formula	symmetry	case	expt.	method	remark	result
Ba₂SrIn₂As₄ (barium strontium indium arsenide)	#12	-	-	WC	doubtful: it includes the strain energy of another functional's geometry	formation enthalpy -0.85 eV per atom
orthorhombic perovskite SrMoO₃	#74	+0.8% isotropic strain within the (001) plane	-	r²SCAN	-	near-Fermi-level density of states (DOS, window half-width ≈ 0.4 eV) 0.381 states/eV per atom; energy relative to the unstrained structure 1.487 meV per atom; average in-plane stress (tensile positive) 2.420 GPa
HfTiGe (hafnium titanium germanide)	#129	+2% isotropic strain within the (110) plane	-	GGA-PBEsol	-	volume per atom 17.7 Å³/atom
Hf-Ru compound Hf₁₁Ru	#71	-3.6% equibiaxial strain in (010), other strain components zero	-	MACE-MPA-0 (machine-learned potential)	-	energy relative to the unstrained structure 46.93 meV per atom; average in-plane stress (tensile positive) -10.25 GPa
Ag-Sn-Pb compound Ag₂Sn₃Pb	#224	-	-	DFT-LDA	doubtful: it includes the strain energy of another functional's geometry	formation enthalpy 0.07 eV per atom
half-Heusler MgCuSb	F-43m	+3% biaxial strain in the (001) plane	-	DFT-LDA	without LO-TO splitting	maximum zone-center phonon frequency (no LO-TO splitting) 232 1/cm
Cs2Rb2KCuSb2	R-3m	-1% biaxial strain in the (10-10) plane	-	GW (G₀W₀@r2SCAN)	-	calculated E_gap 1.66 eV
Co-Pt-Ni compound Co₂PtNi	#51	-	-	vdW-DF	-	net magnetization 1.08 Bohr magnetons per atom
NaCl-type HgS	-	-	HgS (red, P3121): density = 8.09 g/cm³ (298 K)	r²SCAN	-	ρ 9.129 g/cm^3; mean distance to the closest neighbouring atom 2.766 Å; lattice parameter a 5.532 Å; smallest separation between any mercury atom and another atom 2.766 Å
W	Im-3m	-	volume = 15.85 Å³/atom (diffraction)	N12	-	volume per atom 15.8 Å³/atom
Lu₃PbC (lutetium lead carbide)	#221	using the Lu₃SnC cell parameters	-	GGA-PBEsol	-	near-Fermi-level density of states (DOS, window half-width ≈ 0.2 eV) 0.411 states/eV per atom; arithmetic mean of the Voigt and Reuss shear moduli 73.42 GPa; VRH-averaged elastic modulus E 176.7 GPa; c11 216.9 GPa; c12 40.27 GPa; c44 64.89 GPa
Sc-Rh-Pt-Sn compound ScRhPtSn	#119	-	-	PBEsol+DMFT	-	long-time d-shell moment in the paramagnet (maximum over sites) 0.074 μ_B; largest instantaneous d-shell magnetic moment 1.160 μ_B; quasiparticle mass enhancement 1.053
Hf₃ScBi₂As₂ (hafnium scandium bismuth arsenide)	#156	-	-	r²SCAN	-	bulk elastic modulus 102 GPa
ordered Cd₀.₇₅Zn₀.₂₅Se	#160	-	-	Stillinger-Weber (force field)	-	arithmetic mean of the Voigt and Reuss shear moduli 30.23 GPa; VRH-averaged elastic modulus E 77.03 GPa; c11 105.4 GPa; c12 38.13 GPa; c13 32.02 GPa; c33 97.09 GPa
Mn-Au compound Mn₃Au₅	#123	-	-	GGA-PBEsol	-	near-Fermi-level density of states (DOS, window half-width ≈ 0.2 eV) 0.391 states/eV per atom; spin polarization near the Fermi level -19.86 %; max. atomic spin moment ms 3.809 μ_B
Pt2Cu2Mn	R-3m	-	-	WC	not the ground state; doubtful: it includes the strain energy of another functional's geometry	formation enthalpy 0.07 eV per atom
TaW2Al	Fm-3m	-	-	DFT-LDA	-	near-Fermi-level density of states (DOS, window half-width ≈ 0.2 eV) 0.928 states/eV per atom; average band velocity magnitude at EF 4.331 10⁵ m/s
Cs₂NaCrF₆ (cesium sodium chromium fluoride)	#225	-	-	PBEsol+DMFT	-	long-time d-shell moment in the paramagnet (maximum over sites) 2.933 μ_B; largest instantaneous d-shell magnetic moment 3.014 μ_B
GdNbS₄ (gadolinium niobium sulfide)	#15	-	-	GGA-PBEsol	-	mean radius of the first coordination shell around the sulfur site 2.398 Å
Ni-Au-In compound Ni₇AuIn₄	#187	-	-	SCAN	doubtful: the cell isn't fully relaxed	formation enthalpy 0.04 eV per atom
HfAl₃C₃Si	#160	-	-	MACE-MPA-0 (machine-learned potential)	-	formation enthalpy -0.09 eV per atom
CoWAs₂ (cobalt tungsten arsenide)	#194	-	-	HSE12s	-	bulk elastic modulus 188 GPa
CsAuBr₂I	#139	-	-	B1WC	-	volume per atom 36.2 Å³/atom
Pd-Co-Pt-Ni compound Pd₃CoPtNi₅	#6	-1.5% isotropic strain within the (001) plane	-	GGA-PBEsol	-	near-Fermi-level density of states (DOS, window half-width ≈ 0.2 eV) 1.394 states/eV per atom; spin polarization near the Fermi level -64.32 %; max. atomic spin moment ms 1.857 μ_B; energy relative to the unstrained structure 6.347 meV per atom; average in-plane stress (tensile positive) -5.704 GPa
Zr-Ir-Ru compound Zr₂IrRu₃	#166	-	-	WC	doubtful: the average over energy may be far from the value at the Fermi level itself, and can even change the other way	near-Fermi-level density of states (DOS, window half-width ≈ 0.2 eV) 1.131 states/eV per atom
Hg₂Zn₄SeTe₅	#156	-	-	HSEsol	-	calculated minimum direct energy gap 0.415 eV
HfZrSnSe₆ (hafnium zirconium tin selenide)	#148	R3̄-ordered, unlike-pair fraction 0%	-	rev-vdW-DF2	-	calculated E_gap 0.00 eV
Nb-Co-Ga compound NbCo₄Ga₃	#139	-	-	rSCAN	-	net magnetization 0.33 Bohr magnetons per atom
LiAgCu4Ga2S8	Amm2	+2% biaxial strain in the (010) plane	-	r2SCAN-L	-	near-Fermi-level density of states (DOS, window half-width ≈ 0.4 eV) 0.677 states/eV per atom
Fe-Ni-Cu compound FeNi₆Cu	#123	-	-	HSE	doubtful	volume per atom 11.2 Å³/atom
Mo₃S₄Se₂	#8	+3% isotropic strain within the (001) plane	-	GFN1-xTB (tight binding)	doubtful: it relaxed to a cell whose proportions differ from the given one's by over 8%	hole effective mass (harmonic mean over directions) 1.154 m₀; energy relative to the unstrained structure 7.375 meV per atom; average in-plane stress (tensile positive) 1.973 GPa
Fe₂PdAl₂B₂ (iron palladium aluminum boride)	#65	-2.4% isotropic strain within the (001) plane	-	PET-OMat-S (machine-learned potential)	-	volume per atom 10.3 Å³/atom